Computed values

* Sn$_2$Ge$_2$Se$_3$Te (No. 6), +4.5% [010] uniaxial strain: rVV10 (remark: without LO-TO splitting) highest Γ-point phonon frequency 189 cm-1
* H$_3$BOF$_4$ (No. 2), at 4.5 GPa: PET-OMAD-S+D3(BJ) (machine-learned potential) (remark: without LO-TO splitting) highest Γ-point phonon frequency 3127 cm-1
* Ba2La2Ag2SeS5 (Cm): SevenNet-0 (machine-learned potential) (remark: without LO-TO splitting) highest Γ-point phonon frequency 269 cm-1
* Cd5Hg3S8 (P3m1): r2SCAN (remark: without LO-TO splitting) highest Γ-point phonon frequency 293 cm-1
* CaCd$_2$In (No. 225): PBEsol (remark: without LO-TO splitting) highest Γ-point phonon frequency 180 cm-1
* Ca2LaNbO6 (R-3): r2SCAN (remark: without LO-TO splitting) highest Γ-point phonon frequency 743 cm-1
* CaPb$_2$SnTe$_4$ (No. 123), +2.4% equibiaxial strain in (001): r2SCAN (remark: without LO-TO splitting) highest Γ-point phonon frequency 153 cm-1
* Cr4NiGaS8 (F-43m): PET-OMat-S (machine-learned potential) (remark: without LO-TO splitting) highest Γ-point phonon frequency 364 cm-1
* strontium hexafluorotitanate (No. 166): r2SCAN (remark: without LO-TO splitting) highest Γ-point phonon frequency 633 cm-1
* tetragonal LiYO$_2$: r2SCAN (remark: without LO-TO splitting) highest Γ-point phonon frequency 510 cm-1
* MgTlAs (P4/nmm): PBEsol (remark: without LO-TO splitting) highest Γ-point phonon frequency 260 cm-1
* copper thiophosphate (No. 215): PET-OMAD-S (machine-learned potential) (remark: without LO-TO splitting) highest Γ-point phonon frequency 442 cm-1; vs experiment: Cu3PS4 (Pmn21): highest zone-centre phonon = 539 cm⁻¹ (298 K, A' mode, IR and Raman)
* Zr$_2$VSi$_2$Ge (No. 65): r2SCAN (remark: without LO-TO splitting) highest Γ-point phonon frequency 379 cm-1
* KAg$_2$PTe$_4$ (No. 121): optPBE-vdW (remark: without LO-TO splitting) highest Γ-point phonon frequency 309 cm-1
* MgYPdRh (No. 216): SevenNet-l3i5 (machine-learned potential) (remark: without LO-TO splitting) highest Γ-point phonon frequency 226 cm-1
* AuS$_2$Cl (No. 20), lattice fixed to that of AuS$_2$Br: r2SCAN+D3(BJ) (remark: without LO-TO splitting) highest Γ-point phonon frequency 643 cm-1
* CdRhNiHg (No. 216), lattice fixed to that of CdRhNiIn: MACE-MPA-0 (machine-learned potential) (remark: without LO-TO splitting) highest Γ-point phonon frequency 167 cm-1
* AuInTe2 (I-42d): SOGGA (remark: without LO-TO splitting) highest Γ-point phonon frequency 168 cm-1
* alpha-antimony telluride, strained +1.2% in shear between [11-20] and [0001]: BEEF-vdW (remark: without LO-TO splitting) highest Γ-point phonon frequency 162 cm-1; vs experiment: unstrained Sb2Te3 (rhombohedral, R-3m): highest zone-centre phonon = 165 cm⁻¹ (Raman spectroscopy)
* HfMnAu$_4$ (No. 123): HSE12s (remark: without LO-TO splitting) highest Γ-point phonon frequency 171 cm-1
* Ag$_2$CoSn (No. 194), lattice fixed to that of Mg$_2$CoSn: HSE06 (remark: doubtful: the run may have ended in a false, metastable or unconverged electronic or spin state; without LO-TO splitting) highest Γ-point phonon frequency 235 cm-1
* Ba2YZrO6 (C2/m): r2SCAN (remark: without LO-TO splitting) highest Γ-point phonon frequency 723 cm-1
* BiSbSSe$_2$ (No. 156), lattice fixed to that of InSbSSe$_2$: LDA (remark: without LO-TO splitting) highest Γ-point phonon frequency 241 cm-1
* CoAl2 (Fm-3m), on the lattice of PtAl2: vdW-DF-C09 (remark: without LO-TO splitting) highest Γ-point phonon frequency 249 cm-1